{"compound": "K2Ca2AsSb", "space_group": "P4mm, no. 99", "method": "MACE-MPA-0 (machine-learned potential)", "volume [Å³ per atom]": 35.5}
{"compound": "CdSiCS", "space_group": "P3m1, no. 156", "system": "-0.5% uniaxial deformation along [0001]", "method": "GGA-PBEsol", "lattice constant a [Å]": 3.337, "lattice constant c [Å]": 6.376, "density [g/cm³]": 4.986, "mean distance to the nearest neighbour [Å]": 2.079, "shortest distance from C to its first shell of neighbours [Å]": 1.979, "longest distance from C to its first shell of neighbours [Å]": 2.190}
{"compound": "α-NiS", "space_group": "P63/mmc, no. 194", "system": "biaxial ε_∥ = -1%, (0001) plane", "method": "rSCAN", "volume [Å³ per atom]": 12.9, "measured": "unstrained NiS (P63/mmc): volume = 13.60 Å³/atom (diffraction)"}
{"compound": "YNbO4", "space_group": "P2/c, no. 13", "system": "biaxial ε_∥ = +1.6%, (001) plane", "method": "GGA-PBEsol", "volume [Å³ per atom]": 12.3, "measured": "unstrained YNbO4 (C2/c): volume = 12.22 Å³/atom (diffraction)"}